DFT results

## ZnGeF$_6$ [R$\bar{3}$, rhombohedral]
r2SCAN meta-GGA results
volume: 11.8 Å³ per atom

## KZnP [P63/mmc], (0001) surface
r2SCAN+rVV10 results
surface energy: 0.62 J/m²

## Ba–O in 4 nm of Al1Ga17In18N36
VASP (PBE+U) results
level above the valence edge: 0.6305 eV
barrier to electron capture: 0.257 eV
log10 of the SRH lifetime: -7.60 s

## Ba3(BO3)As [P63/mmc]
r2SCAN+rVV10 results
volume: 22.7 Å³ per atom
observed: volume 22.50 Å³/atom (diffraction)